DFT results

Within revPBE, the (100) surface of YSc4N5 (C2/m) (14.1 Å film) (remark: doubtful: it includes the strain energy of another functional's geometry) is found to have a surface energy of 2.79 J/m².
Within PW91, a (110) film of Mo (about 9 Å thick) is found to have a density of states within about 0.2 eV of the Fermi level of 0.974 states/eV per atom.
PdPtSi₂ (Pmc2₁, no. 26) was studied in DFT-PBEsol, where its density of states within about 0.2 eV of the Fermi level equals 0.275 states/eV per atom.
Within DFT-PBE, the (11-20) surface of TiTaCN (R3m) (7.7 Å film) is found to have a work function of 3.62 eV.
Within DFT-PBE, Cu₃Ni (R-3m, no. 166) is found to have a density of states within about 0.2 eV of the Fermi level of 0.509 states/eV per atom and a mean Fermi velocity of 5.498 10⁵ m/s.
Experiment gives TiSi (Pnma) a = 6.55, b = 3.64, c = 4.99 Å (published cell of synthetic TiSi, on the paper's own axes). FeB-type TiSi (Pnma, no. 62) was studied in DFT-PBE, where its lattice constant a equals 6.537 Å, its lattice constant b equals 3.646 Å and its lattice constant c equals 5.009 Å.
Within DFT-PBE, Cd substituting for In in HgInGaTe4 (I-4) (1 in 5) is found to have a computed widest gap near the Fermi level of 0.624 eV and a computed gap between filled and empty levels of 0.000 eV.
Within DFT-r2SCAN, the neutral point defect V_Cu in sulvanite-type TaCu₃Se₄ (32-atom cell, from the pure elements) is found to have a formation energy of 1.06 eV.
The point defect Mn_Mo in MoB (C2/c, no. 15) (1 in 14) was studied in DFT-PBEsol, where its substitution energy equals 0.42 eV.
A (100) film of NiGe (about 8 Å thick, with Si for the outermost Ge) was studied in DFT-r2SCAN, where its work function equals 4.86 eV.
Within DFT (LDA), a neutral Mg vacancy (site 7 of 9) in Mg17Tl6Al6 (C2) (29-atom cell) (remark: doubtful) is found to have a density of states within about 0.4 eV of the Fermi level of 0.364 states/eV per atom.
The (11-20) surface of Al₂ScP₃ (P-6m2, no. 187) (5.4 Å film) was studied in DFT-PBE, where its density of states within about 0.2 eV of the Fermi level equals 0.362 states/eV per atom.